Computed values

| formula | space group | case | theory | remark | result | measured |
|---|---|---|---|---|---|---|
| cristobalite-type germanium dioxide | P4_12_12 | - | DFT-LDA | - | calculated E_gap 3.24 eV | GeO2 (rutile, P42/mnm): band gap = 4.68 eV (10 K, optical absorption) |
| Ta4NbCr3C4 | Pm | [001], [010] shear strain component = +3.6% | DFT (PBEsol) | - | average DOS within approximately ±0.4 eV of the Fermi level 0.549 states/eV per atom; energy difference ΔE with respect to the unstrained lattice 8.369 meV/atom; σ_shear 6.120 GPa | - |
| brookite TiO2 | Pbca | -1% uniaxial strain along [001] | DFT (PBE) | - | maximum distance from O to its first-shell neighbors 2.083 Å; average lateral strain 0.330 % | - |
| bcc iron | - | - | rVV10 | - | calculated E_gap 0.00 eV | band gap = 0 eV (a metal, no gap) |
| CaMgZn4As4 | P2/m | [100], [010] shear strain component = +1.5% | PET-MAD-S 1.6+D3(BJ) (machine-learned potential) | - | lowest zone-center optical phonon frequency (negative if imaginary) 64.36 cm⁻¹ | - |
| VPO5 | C2/m | - | DFT (PBEsol) | - | V/N 11.8 Å³ per atom | VPO5 (Pnma): volume = 11.87 Å³/atom (diffraction) |
| SnSSe | - | sheet | DFT (PBEsol) | - | lowest zone-center optical phonon frequency (negative if imaginary) 134.5 cm⁻¹ | - |
| B20 ruthenium monosilicide | - | -1.5% uniaxial deformation along [111] | PET-OMat-S (machine-learned potential) | - | V/N 13.2 Å³ per atom | - |
| cubic perovskite AgMgF3 | Pm-3m | - | DFT-LDA | - | E_form -2.85 eV atom⁻¹ | - |
| Ni3Ru2Al3 | Pmm2 | - | PET-OMat-S (machine-learned potential) | - | V/N 12.6 Å³ per atom | - |
| TiVO4 | I-4m2 | - | DFT (PBE) | - | mass density 3.978 g/cm3; mean NN distance 1.928 Å; lattice parameter along the a axis 3.770 Å; c-axis lattice parameter 9.562 Å; shortest distance between vanadium and a neighbouring atom 1.921 Å | - |
| W4S5Se3 | P3m1 | - | PBE+D3(BJ) | - | lattice parameter along the a axis 3.200 Å; c-axis lattice parameter 24.77 Å; mass density 8.564 g/cm3; mean NN distance 2.441 Å; shortest W–X distance (X in the first shell) 2.409 Å; maximum distance from W to its first-shell neighbors 2.529 Å | - |
| rock-salt barium selenide | - | uniaxially strained by +3.6% along [111], zero transverse strain | DFT (PBEsol) | - | calculated Eg (direct) 2.063 eV | unstrained BaSe (NaCl structure, Fm-3m): smallest direct gap = 3.66 eV (2 K, at X) |
| MnBi2Se4 | - | isolated sheet | DFT-LDA | - | magnetization M 0.71 μ_B/atom | - |
| IrRh2Al | P4/mmm | on the lattice of IrCo2Al | SCAN | - | average DOS within approximately ±0.2 eV of the Fermi level 0.763 states/eV per atom; Fermi-surface average of vF 4.473 10⁵ m/s | - |
| cubic tin monophosphide | - | -1.5% uniaxial deformation along [001] | DFT (PBEsol) | - | lowest zone-center optical phonon frequency (negative if imaginary) 119.6 cm⁻¹ | - |
| magnesium titanate | P4mm | - | SCAN | - | V/N 12.3 Å³ per atom | MgTiO3 (R-3): volume = 10.25 Å³/atom (diffraction) |
| WMo3S8 | Pmm2 | - | GFN1-xTB (tight binding) | doubtful: it relaxed to a cell whose proportions differ from the given one's by over 8% | hole effective mass mh* harmonically averaged over directions 0.942 m_0 | - |
| YTaO4 | I-4m2 | - | DFT (PBEsol) | - | calculated E_gap 2.49 eV | YTaO4 (phase not stated): optical gap = 5.0 eV (luminescence excitation spectrum) |
| TiSn2 | I4/mcm | - | DFT (PBEsol) | - | average DOS within approximately ±0.2 eV of the Fermi level 0.786 states/eV per atom | - |
| CoAg | P6_3/mmc | - | DFT (PBEsol) | - | E_form 0.46 eV atom⁻¹ | - |
| Si2CGe | I-42d | -1% isotropic strain within the (001) plane | PET-MAD-S 1.6+D3(BJ) (machine-learned potential) | - | energy difference ΔE with respect to the unstrained lattice 2.130 meV/atom; mean biaxial stress (tension positive) -2.351 GPa | - |
| Rb2S3 | Cmc21 | +0.5% biaxial strain in the (100) plane | GLLB-SC | doubtful | hole effective mass mh* harmonically averaged over directions 4.641 m_0 | - |
| GaAl7P8 | Pm | - | GFN1-xTB (tight binding) | - | bulk modulus B0 66 GPa | - |